We ran DFT-PBEsol on InGaAl₄N₆ [Cm, monoclinic] (+1.6% biaxial strain in the (100) plane) and found that its longest distance from In to its first shell of neighbours is 2.136 Å and its strain normal to the (100) plane is -1.239 %.

We ran DFT-PBE on SiO₂ [Fd-3m, cubic] and found that its volume is 17.2 Å³ per atom. In experiments on it, the volume is 15.04 Å³/atom (diffraction).

We ran DFT-PBEsol on Cs₂LiIrC₆N₆ [Fm-3m, cubic] (+2.4% biaxial strain in the (001) plane) and found that its mean electron mass is 0.57 electron masses.

When ZnTe [P63/mmc] is calculated with DFT-PBE, the density of states within about 0.2 eV of the Fermi level is 0.270 states/eV per atom and the mean Fermi velocity is 5.603 10⁵ m/s.

We ran DFT (r2SCAN) on pyrite-type PtP₂ and found that its volume is 15.6 Å³ per atom. As measured, PtP2 (Pa-3) has a volume of 15.40 Å³/atom (diffraction).

When Ge₂Bi₂Te₅ [Cm, monoclinic] (+1% biaxial strain in the (010) plane) is calculated with GLLB-SC, the computed smallest direct gap is 0.813 eV.

When scheelite-type ThGeO₄ (-0.75% biaxial strain in the (001) plane) is calculated with DFT (r2SCAN), the strain normal to the (001) plane is 0.776 %.

We ran DFT-PBE on Ga₃PO₇ [R3m, rhombohedral] (+3% biaxial strain in the (0001) plane, other dimensions held) and found that its mean electron mass is 0.30 electron masses.

We ran MACE-MPA-0 (machine-learned potential) on a 2D sheet of HfS₂ (+0.75% uniaxial strain in its plane, at right angles to a shortest lattice vector) and found that its lowest optical phonon at the zone centre (negative if imaginary) is 156.7 cm⁻¹.

When Al2AsSb [R3m] (+2% biaxial strain in the (11-20) plane) is calculated with PBEsol+D3(BJ), the volume is 26.3 Å³ per atom.

We ran MACE-MPA-0+D3(BJ) (machine-learned potential) on wurtzite MgTe and found that its volume is 33.0 Å³ per atom. In experiments on it, the volume is 33.00 Å³/atom (diffraction).

We ran PET-OMat-S (machine-learned potential) on HfZr₃Se₈ [C2/m, monoclinic] and found that its volume is 22.4 Å³ per atom.

When PbHgSeTe [P3m1, trigonal] is calculated with DFT-PBE, the elastic constant C11 is 41.45 GPa, the elastic constant C12 is 20.33 GPa, the elastic constant C13 is 15.42 GPa, the elastic constant C33 is 30.67 GPa and the elastic constant C44 is -8.14 GPa.

When PbSi₄C₅ [R3m, rhombohedral] (+2.4% biaxial strain in the (0001) plane) is calculated with PBE+D3, the computed smallest direct gap is 2.009 eV.

We ran revTPSS on GaAlN₂ [P3m1, trigonal] and found that its computed smallest direct gap is 2.639 eV.

When BaHgF₄ [R-3m, rhombohedral] is calculated with DFT-PBEsol, the density is 6.791 g/cm³, the mean distance to the nearest neighbour is 2.446 Å, the lattice constant a is 4.188 Å and the mean distance from the Hg site to its 8 nearest neighbours is 2.469 Å.